DFT results

HfTeF2 (space group P4/mmm), ε_biax = +1% in the (001) plane by DFT (PBEsol) -> lattice constant a 4.145 Å, cell parameter along the c axis 5.467 Å, mass density 6.082 g cm⁻³, average nearest-neighbor distance ⟨dNN⟩ 2.238 Å, shortest bond length from Hf to its first coordination sphere 2.073 Å, first-shell Hf bond distance (max.) 2.073 Å
beta-SbO2, [100] axis strained uniaxially by +1.5% by DFT (PBEsol) -> lattice constant a 12.25 Å, b lattice parameter 4.853 Å, cell parameter along the c axis 5.395 Å, mass density 6.587 g cm⁻³, average nearest-neighbor distance ⟨dNN⟩ 2.010 Å, shortest bond length from Sb to its first coordination sphere 1.982 Å; vs experiment: SbO2 (C2/c): a = 12.057, b = 4.835, c = 5.384 Å (single crystal, single-crystal X-ray diffraction, on the paper's own axes); unstrained SbO2 (phase not stated): density 6.643 g/cm³ (powder, specific gravity, heated for 42 h)
SiGe (space group R-3m) by DFT (PBEsol) -> lattice constant a 3.922 Å, cell parameter along the c axis 38.44 Å, mass density 3.918 g cm⁻³, average nearest-neighbor distance ⟨dNN⟩ 2.392 Å
La12Ni6Cd (space group Im-3) by DFT (PBE) -> lattice constant a 10.22 Å
BaSrNbTiO6 (space group P4mm), ε_biax = -1.2% in the (001) plane by DFT (PBEsol) -> lattice constant a 3.953 Å, cell parameter along the c axis 8.047 Å, mass density 6.097 g cm⁻³, average nearest-neighbor distance ⟨dNN⟩ 2.134 Å, shortest bond length from O to its first coordination sphere 1.964 Å, first-shell O bond distance (max.) 2.048 Å
FeMnCdPb (space group P4mm), 1.5 GPa by DFT (PBEsol) -> lattice constant a 3.382 Å, cell parameter along the c axis 5.976 Å, mass density 10.46 g cm⁻³, average nearest-neighbor distance ⟨dNN⟩ 2.794 Å, shortest bond length from Pb to its first coordination sphere 2.818 Å, first-shell Pb bond distance (max.) 3.382 Å
hexagonal Na3Sb, [1-100] axis strained uniaxially by +2% by DFT (PBEsol) -> lattice constant a 5.374 Å, cell parameter along the c axis 9.424 Å, mass density 2.724 g cm⁻³, average nearest-neighbor distance ⟨dNN⟩ 3.102 Å, shortest bond length from Sb to its first coordination sphere 3.072 Å, first-shell Sb bond distance (max.) 3.535 Å; vs experiment: unstrained Na3Sb (Na3As type, P63/mmc): density 2.67 g/cm³; unstrained Na3Sb (α, hexagonal, P63/mmc): a = 5.36, c = 9.5 Å
GeSi7 (space group R3m) by DFT-LDA -> lattice constant a 3.845 Å, cell parameter along the c axis 37.63 Å, mass density 2.784 g cm⁻³, average nearest-neighbor distance ⟨dNN⟩ 2.346 Å, shortest bond length from Ge to its first coordination sphere 2.365 Å, first-shell Ge bond distance (max.) 2.385 Å
cubic AlN (space group F-43m), ε_biax = -2% in the (111) plane by DFT (PBE) -> lattice constant a 4.358 Å, mass density 3.290 g cm⁻³, average nearest-neighbor distance ⟨dNN⟩ 1.883 Å, shortest bond length from N to its first coordination sphere 1.883 Å, first-shell N bond distance (max.) 1.902 Å, strain along the (111) plane normal 0.709 %; vs experiment: unstrained AlN (wurtzite, P63mc): density 3.3 g/cm³ (298 K); unstrained AlN (zincblende, F-43m): a = 4.38 Å
MgZnO2 (space group R-3m) by DFT (PBE) -> lattice constant a 3.042 Å, cell parameter along the c axis 14.81 Å, mass density 5.106 g cm⁻³, average nearest-neighbor distance ⟨dNN⟩ 2.136 Å, shortest bond length from Mg to its first coordination sphere 2.124 Å, first-shell Mg bond distance (max.) 2.124 Å
Ga4TeSe3 (space group P3m1), [1-100] axis strained uniaxially by -1.5% by PBE+D3(BJ) -> lattice constant a 3.820 Å, cell parameter along the c axis 16.10 Å, mass density 5.202 g cm⁻³, average nearest-neighbor distance ⟨dNN⟩ 2.485 Å, shortest bond length from Se to its first coordination sphere 2.491 Å, first-shell Se bond distance (max.) 2.505 Å
WReS2Se2 (space group R3m) by PBE+D3(BJ) -> lattice constant a 3.188 Å, cell parameter along the c axis 37.41 Å, mass density 8.958 g cm⁻³, average nearest-neighbor distance ⟨dNN⟩ 2.443 Å